Calculations on L10 CoPt (P4/mmm, tetragonal) with r²SCAN+rVV10 yield a heat of formation of -0.13 eV/atom.

Calculations on the (11-1) surface of ScO2 (C2/m) with r2SCAN yield an ionization energy of 5.72 eV.

With r2SCAN, we obtain for dilute-limit Cl incorporation in Hf5 N6 Sc1 (C2/m, monoclinic) a solution energy of Cl on the N site of 1.54 eV, a ΔH$_{sol}$(Cl on N site) at saturation of 4.42 eV and a relaxation volume of Cl on the N site of 11.2 Å3.

With r²SCAN+rVV10, we obtain for LiAcBi (P-6m2) a crystallographic density D$_x$ of 8.26 g/cm^3, a signed distance to the hull of all other phases (positive above) of -46 meV per atom, a cohesive energy (E$_{coh}$) of 3.59 eV/atom and a DOS(E$_F$) of 0.17 per eV per atom.

Calculations on LiY(CO3)2 (I-42d) with an estimate of Ce³⁺'s light (PBEsol ΔSCF and a learned potential's force constants, scaled to measurement) yield an estimated photon energy of 5d → 4f emission from trivalent cerium of 3.59 eV.

Calculations on B1 F5 Mg1 (C2/c, monoclinic) with HSE06 yield a theoretical band gap E$_g$ of 10.01 eV.

With r2SCAN, we obtain for Li1 Rb1 Se1 (P4/nmm, tetragonal) an incompressibility of 24 GPa.

Calculations on Ca1 Ni2 Zn3 (P6/mmm, hexagonal) with r2SCAN yield a crystallographic density D$_x$ of 6.37 g/cm^3, a signed distance to the hull of all other phases (positive above) of -37 meV per atom, a cohesive energy (E$_{coh}$) of 2.94 eV/atom and a DOS(E$_F$) of 0.50 per eV per atom.